{"formula": "CaIn2As2", "sg": "P63/mmc", "xc": "PBEsol", "bulk modulus [GPa]": 52}
{"formula": "Ti2CuAl", "sg": "Pmmm", "xc": "LDA", "calculated band gap [eV]": 0.0}
{"formula": "Zr3TaC4", "sg": "Pm-3m", "xc": "r2SCAN", "density [g/cm³]": 8.344, "mean distance to the nearest neighbour [Å]": 2.321, "lattice constant a [Å]": 4.642, "mean distance from the Zr site to its 6 nearest neighbours [Å]": 2.321}
{"formula": "ZnCdTe2", "sg": "P-4m2", "xc": "PBEsol", "hole mass (harmonic mean over directions) [m_e]": 0.161, "shear modulus (Hill average) [GPa]": 18.03, "Young's modulus (Hill average) [GPa]": 47.81, "elastic constant C11 [GPa]": 74.03, "elastic constant C12 [GPa]": 24.32}
{"formula": "MnGeO3", "sg": "Cmcm", "xc": "PBEsol+DMFT", "remark": "not the ground state", "largest lasting moment of a d shell in the paramagnet [μB]": 4.847, "largest instantaneous moment of a d shell [μB]": 4.863}
{"formula": "tungsten diarsenide", "sg": "C2/m", "case": "-1.2% isotropic strain within the (100) plane", "xc": "PBEsol", "density of states within about 0.2 eV of the Fermi level [states/eV per atom]": 0.398, "energy relative to the unstrained cell [meV/atom]": 4.646, "mean in-plane stress, positive in tension [GPa]": -3.715}
{"formula": "CsTiI₃", "sg": "P6₃/mmc", "case": "+2% isotropic strain within the (101̄0) plane", "xc": "LDA", "net moment [μB/atom]": 0.3}
{"formula": "Bi₃S₃O₂", "sg": "I4/mmm", "case": "at 1 GPa", "xc": "rev-vdW-DF2", "remark": "doubtful: the gap is so narrow that the bands may be inverted", "mean electron mass [m_e]": 0.22}
{"formula": "lithium carbodiimide", "sg": "I4/mmm", "xc": "PBEsol", "calculated band gap [eV]": 3.6}
{"formula": "chalcopyrite ZnGeAs2", "sg": "I-42d", "case": "+1% biaxial strain in the (100) plane", "xc": "HSE06", "lattice constant c [Å]": 11.32, "density [g/cm³]": 5.204, "mean distance to the nearest neighbour [Å]": 2.454, "shortest distance from As to its first shell of neighbours [Å]": 2.447, "longest distance from As to its first shell of neighbours [Å]": 2.476, "strain normal to the (100) plane [%]": -0.899, "measured": "unstrained ZnGeAs2 (I-42d): a = 5.67, c = 11.15 Å; unstrained ZnGeAs2 (chalcopyrite, I-42d): density = 5.32 g/cm³"}
{"formula": "MgSn₃S₂Se₂", "sg": "R3̄m", "xc": "SevenNet-l3i5 (machine-learned potential)", "shear modulus (Hill average) [GPa]": 21.22, "Young's modulus (Hill average) [GPa]": 56.11, "elastic constant C11 [GPa]": 73.14, "elastic constant C12 [GPa]": 39.66, "elastic constant C13 [GPa]": 42.21, "elastic constant C33 [GPa]": 78.88}
{"formula": "MnPd₅Si", "sg": "P4/mmm", "case": "+1.2% isotropic strain within the (001) plane", "xc": "PBEsol", "lattice constant a [Å]": 3.938, "lattice constant c [Å]": 6.665, "density [g/cm³]": 9.881, "mean distance to the nearest neighbour [Å]": 2.517, "shortest distance from Si to its first shell of neighbours [Å]": 2.424, "longest distance from Si to its first shell of neighbours [Å]": 2.424}
{"formula": "Pd₅Zn", "sg": "C2/m", "xc": "PET-OMat-S (machine-learned potential)", "bulk modulus [GPa]": 156}
{"formula": "Sb₂Si₃S₉", "sg": "P6₃/m", "case": "-2% isotropic strain within the (0001) plane", "xc": "rev-vdW-DF2", "calculated band gap [eV]": 1.9}
{"formula": "Pd₅Bi", "sg": "Cmme", "xc": "r2SCAN", "volume [Å³/atom]": 16}
{"formula": "HfFe4Al8", "sg": "I4/mmm", "case": "at 10 GPa", "xc": "TASK", "density of states within about 0.4 eV of the Fermi level [states/eV per atom]": 0.407, "spin polarisation near the Fermi level [%]": -29.07, "largest spin moment on one atom [μB]": 1.856}
{"formula": "SrAuSn₂", "sg": "Cmcm", "xc": "AM05", "calculated band gap [eV]": 0.0}
{"formula": "Sc3Ti3P2As3Sb", "sg": "Cm", "case": "on the lattice of Y3Sc3P2As3Sb", "xc": "rev-vdW-DF2", "density of states within about 0.4 eV of the Fermi level [states/eV per atom]": 0.590}
{"formula": "Ba₂ZrSnO₆", "sg": "P4/mmm", "xc": "evGW@r²SCAN", "calculated band gap [eV]": 6.0, "measured": "BaZr0.5Sn0.5O3 (alloy, Pm-3m): band gap = 4.2 eV (UV-vis diffuse reflectance at room temperature)"}
{"formula": "TaRh₃", "sg": "P6₃/mmc", "xc": "HSE06", "calculated band gap [eV]": 0.0}
{"formula": "LiNi₅", "sg": "R32", "case": "ferromagnetic", "xc": "PBEsol", "volume [Å³/atom]": 10}
{"formula": "Sn₄Se₃SC₄N₄F₄", "sg": "Pm", "case": "+1.5% biaxial (001) strain at constant perpendicular cell length", "xc": "GW (G0W0@PBEsol)", "calculated smallest direct gap [eV]": 4.284}
{"formula": "MgRhSi₂", "sg": "P2₁/m", "xc": "PET-OMat-S (machine-learned potential)", "lowest optical phonon at the zone centre (negative if imaginary) [cm⁻¹]": 98.75}
{"formula": "Ca₂CrO₃I", "sg": "P4/nmm", "xc": "rVV10", "lowest optical phonon at the zone centre (negative if imaginary) [cm⁻¹]": -61.27}
{"formula": "tantalum(IV) sulfide", "sg": "P4₂/mnm", "xc": "PBEsol", "energy of formation [eV/atom]": -1.0, "measured": "TaS2 (phase not stated): formation enthalpy = -354 kJ/mol (298.15 K)"}
{"formula": "Ti₂Pt₃S₅Se₅", "sg": "P3m1", "xc": "r²SCAN+D3(BJ)", "density of states within about 0.4 eV of the Fermi level [states/eV per atom]": 0.228}
{"formula": "Cd₂Zn₄STe₂Se₃", "sg": "Cm", "case": "-1% isotropic strain within the (001) plane", "xc": "r2SCAN", "calculated smallest direct gap [eV]": 1.335}
{"formula": "TaCr₂BC", "sg": "Pmc2₁", "xc": "r2SCAN", "density of states within about 0.2 eV of the Fermi level [states/eV per atom]": 0.737}
{"formula": "In4AsPSb2", "sg": "I-4", "case": "+1.5% shear strain between [001] and [110]", "xc": "r2SCAN", "energy relative to the unstrained cell [meV/atom]": 0.772, "shear stress [GPa]": 0.533}
{"formula": "Sc₂HfIn", "sg": "P4/mmm", "xc": "HSE12s", "calculated band gap [eV]": 0.0}
{"formula": "RbVN2", "sg": "Fd-3m", "case": "on the lattice of CsVN2", "xc": "PBEsol", "bulk modulus [GPa]": 101}
{"formula": "Ag₆AsPSe₈", "sg": "Pm", "xc": "PBE0", "remark": "doubtful: the cells may differ in a second way, such as a distortion that only some of them made, so their differences needn't come from the stated change", "calculated smallest direct gap [eV]": 1.839}